Computed values

TiRh₂CuAl₈ (space group Cmmm, #65), uniaxially strained by -1.5% along [001] by PET-OMAD-S (machine-learned potential) => mean atomic volume 17.0 Å³ per atom
Na₂Pt (space group P6₃/mmc, #194) by DFT (LDA) => mean atomic volume 19.1 Å³ per atom
YSbTe₄ (space group P-6m2, #187) by SevenNet-0 (machine-learned potential) (remark: doubtful: it relaxed to a cell whose proportions differ from the given one's by over 8%) => mean atomic volume 35.8 Å³ per atom
TiTaSi₂ (space group P-6m2, #187), uniaxially strained by +1.2% along [001] by DFT-PBE => mean atomic volume 15.5 Å³ per atom
Li₃Ni₃TeO₈ (space group R-3m, #166) by DFT-PBEsol => mean atomic volume 9.8 Å³ per atom
In₂GaAl₃N₆ (space group Cm, #8) by DFT-PBEsol => mean atomic volume 12.1 Å³ per atom
Ba₃WS₆ (space group Fm-3m, #225) by DFT-PBE => mean atomic volume 29.6 Å³ per atom
CdZn₂In₂O₆ (space group R3m, #160), ε_biax = -0.8% in the (11-20) plane by SevenNet-l3i5 (machine-learned potential) => mean atomic volume 13.9 Å³ per atom
Bi₂Ni₂Ga₂O₉ (space group Pbam, #55) by PBE+U => mean atomic volume 13.3 Å³ per atom
SnCSi6 (space group P-42m), +0.75% uniaxial strain along [001] by DFT (LDA) => mean atomic volume 18.4 Å³ per atom
LaYCuO4 (space group Aem2), -2.4% biaxial strain in the (010) plane by DFT-PBE => mean atomic volume 13.0 Å³ per atom
SrCaGaTaO₆ (space group I-4, #82) by MACE-MPA-0 (machine-learned potential) => mean atomic volume 12.3 Å³ per atom
Heusler Co2MnSi (space group Fm-3m) by MACE-MPA-0 (machine-learned potential) => mean atomic volume 11.0 Å³ per atom [experimental value: volume = 11.09 Å³/atom (diffraction)]
MnWCoNi (space group Fmmm, #69), ε_biax = +1.5% in the (001) plane by PET-OMAD-S (machine-learned potential) => mean atomic volume 11.7 Å³ per atom
TaMn2 (space group P63/mmc) by DFT-PBEsol => mean atomic volume 12.7 Å³ per atom [experimental value: volume = 13.26 Å³/atom (diffraction)]
CaZrO3 (space group P4mm) by SevenNet-l3i5 (machine-learned potential) => mean atomic volume 14.9 Å³ per atom [experimental value: CaZrO3 (Pm-3m): volume = 12.99 Å³/atom (diffraction)]
SnGe7Si4 (space group Cm), -1.5% biaxial strain in the (010) plane by PET-OMat-S (machine-learned potential) => mean atomic volume 23.0 Å³ per atom
tetragonal PbTiO3 (space group P4mm) by SevenNet-l3i5 (machine-learned potential) (remark: doubtful: it relaxed to a cell whose proportions differ from the given one's by over 8%) => mean atomic volume 14.2 Å³ per atom [experimental value: volume = 12.62 Å³/atom (298 K, diffraction)]
Nb₃Mo₃CN₅ (space group P3m1, #156) by DFT-PBE => mean atomic volume 10.8 Å³ per atom
Cd₆S₅Se (space group P3m1, #156) by Stillinger-Weber (force field) => mean atomic volume 25.3 Å³ per atom
WMo₂ReS₈ (space group Pmm2, #25), uniaxially strained by -2.4% along [010] by rev-vdW-DF2 => mean atomic volume 17.4 Å³ per atom
Cr (chromium metal) (space group I-43m, #217) by DFT (LDA) => mean atomic volume 11.1 Å³ per atom [experimental value: Cr (Im-3m): volume = 11.99 Å³/atom (diffraction)]
LaYSc₂O₆ (space group I-42m, #121), ε_biax = +0.5% in the (110) plane by MACE-MPA-0 (machine-learned potential) => mean atomic volume 13.1 Å³ per atom
ordered Ga₀.₅Al₀.₅As (space group P3m1, #156), ε_biax = +1% in the (0001) plane by AM05 => mean atomic volume 23.2 Å³ per atom
Ga₂AlN₃ (space group P3m1, #156), P3m1-ordered, unlike-pair fraction 17% by PET-OMat-S (machine-learned potential) => mean atomic volume 11.4 Å³ per atom
wurtzite aluminium antimonide by DFT-PBE => mean atomic volume 30.0 Å³ per atom [experimental value: AlSb (F-43m): volume = 28.86 Å³/atom (diffraction)]
MnCoNi2 (space group Pmmm), +1% uniaxial strain along [001] by CHGNet 0.3.0 (machine-learned potential) => mean atomic volume 11.1 Å³ per atom
Pb₃HfTi₂O₉ (space group Cmmm, #65), at 4 GPa by DFT (LDA) => mean atomic volume 12.2 Å³ per atom
L12 Pt3In (space group Pm-3m) by DFT-PBEsol => mean atomic volume 15.9 Å³ per atom [experimental value: volume = 15.86 Å³/atom (diffraction)]
FePtNi₂ (space group P-6m2, #187), uniaxially strained by +1.2% along [1-100] by EAM (force field) => mean atomic volume 11.9 Å³ per atom
ZnSiO₃ (zinc metasilicate) (space group R32, #155) by DFT-PBEsol => mean atomic volume 8.9 Å³ per atom [experimental value: ZnSiO3 (C2/c): volume = 11.05 Å³/atom (diffraction)]
4H-carborundum, P63mc before relaxation by DFT (LDA) => mean atomic volume 10.1 Å³ per atom [experimental value: SiC (27-layer polytype, R3m): volume = 10.34 Å³/atom (diffraction)]